DFT results

FeNi2 (Fmmm, no. 69); LAK; magnetic moment 1.4 μB/atom [observed: FeNi2 (alloy, Fm-3m): saturation moment per atom 1.444 μB (2 K, SQUID)]